PET-OMat-S (machine-learned potential) predicts that Ru₇Co (Fm-3m) has a formation enthalpy of 0.16 eV per atom.
DFT-PBEsol predicts that Cd3Cu2O5 (Immm) has an average volume per atom of 11.8 A^3/atom.
DFT-r2SCAN predicts that Ti₄ZnRh (P4/nmm) (uniaxial strain ∥ [110]: -0.75%) has a lattice parameter along the a axis of 3.039 angstrom, a c-axis length of 20.34 angstrom, a ρ_calc of 6.363 g/cc, a ⟨dNN⟩ of 2.703 angstrom, a min. Ti–1NN distance of 2.668 angstrom and a distance from titanium to the furthest atom in its first coordination sphere of 3.524 angstrom.
DFT (LDA) gives YbAg₂P₂ (P-3m1) (remark: 4f levels left out) a theoretical VBM–CBM gap of 0.00 eV.
GFN1-xTB (tight binding) predicts that GeSi₃C₃Sn (P3m1) (-3% axial strain along [0001] at fixed cross-section) has a density of states within about 0.4 eV of the Fermi energy of 0.080 states/eV per atom, an E(ε) − E(0) of 12.68 meV per atom and a uniaxial stress (tension positive) of -9.872 GPa.
DFT (LDA) predicts that RbKHgTe (F-43m) has a bulk modulus of 21 GPa.
DFT-PBEsol predicts that Co₂SbO₆ (P-31m) has a density of states within about 0.2 eV of the Fermi energy of 0.578 states/eV per atom, a spin polarization near EF of -68.54 % and a largest single-site spin moment (m_max) of 0.343 μB.
SevenNet-0 (machine-learned potential) predicts that theta-Al₂Cu (I4/mcm) has an average volume per atom of 14.8 A^3/atom. Experiment gives it a volume of 14.96 Å³/atom (diffraction).
DFT-r2SCAN predicts that TiNbC (P3m1) (P3m1-ordered, unlike-pair fraction 50%) has a density of states within about 0.4 eV of the Fermi energy of 0.750 states/eV per atom and an E_rel (reference: P-3m1 ordering, 12% unlike pairs) of 9.500 meV per atom.
DFT-r2SCAN predicts that Hg3S2Te (Imm2) has a lattice parameter along the a axis of 4.350 angstrom, a cell length b of 13.07 angstrom, a c-axis length of 6.133 angstrom, a ρ_calc of 7.560 g/cc and a ⟨dNN⟩ of 2.617 angstrom.
HSE06+D3(BJ) gives 2H-vanadium ditelluride (P6₃/mmc) (same cell size and shape as TaTe₂) a density of states within about 0.2 eV of the Fermi energy of 0.133 states/eV per atom, a spin polarization near EF of 91.54 % and a largest single-site spin moment (m_max) of 1.417 μB.
DFT-PBEsol gives LiBa₂PtO₆ (I4/mmm) an average volume per atom of 12.9 A^3/atom.
MACE-MPA-0 (machine-learned potential) gives Co5Pt4Ni (P3m1) a shear modulus (VRH average) of 71.67 GPa, a polycrystalline Young's modulus (Hill) of 193.8 GPa, a C11 of 380.1 GPa, a C12 of 174.6 GPa, a C13 of 135.9 GPa and a C33 of 327.4 GPa.
DFT (LDA) predicts that Cd₃HgTe₄ (Pmm2) (remark: doubtful: it includes the strain energy of another functional's geometry) has an energy relative to the I-42m ordering of 0.271 meV per atom.
WC gives PdAuSb₂ (P-3m1) (P = 2 GPa) a density of states within about 0.2 eV of the Fermi energy of 0.418 states/eV per atom, an average band velocity magnitude at EF of 7.559 10⁵ m/s, a shear modulus (VRH average) of 20.40 GPa, a polycrystalline Young's modulus (Hill) of 57.73 GPa, a C11 of 136.1 GPa and a C12 of 116.7 GPa.
DFT-PBEsol predicts that W₂Mo₂CrN₅ (P3m1) (P = 10 GPa) has a density of states within about 0.4 eV of the Fermi energy of 0.601 states/eV per atom.
PBEsol+D3(BJ) predicts that Zn₃InAlTe₆ (R3) has a theoretical smallest direct gap of 1.103 eV.
r2SCAN+SOC gives Ti₆RuTeSe (P-62m) an average volume per atom of 16.9 A^3/atom.
SevenNet-0 (machine-learned potential) gives Pd₄PtNi₅ (C2/m) a bulk modulus of 197 GPa.
DFT-PBEsol predicts that Fe₂PtAu₃Ir₂ (Pmmm) (biaxial ε∥ = -0.8%, (010) plane) has a net spin moment of 1.05 μB/atom.
DFT-HSE06 gives Sc4Bi2SeS (I-4m2) a density of states within about 0.2 eV of the Fermi energy of 0.400 states/eV per atom.
DFT-r2SCAN predicts that Hg3BiI3 (Pm) (-1.5% uniaxial strain along [010]) has an E(ε) − E(0) of 0.457 meV per atom and a uniaxial stress (tension positive) of -0.232 GPa.
DFT-PBEsol gives Ba₂LaTaO₆ (R-3) (uniaxial strain ∥ [1-100]: +1.5%) an E(ε) − E(0) of -0.114 meV per atom and a uniaxial stress (tension positive) of 1.567 GPa.
r2SCAN+D3(BJ) gives C₁₂H₁₀N₂Te₂ (P1) (P = 3 GPa) a distance from carbon to the furthest atom in its first coordination sphere of 1.492 angstrom and a ΔV/V of -13.47 %.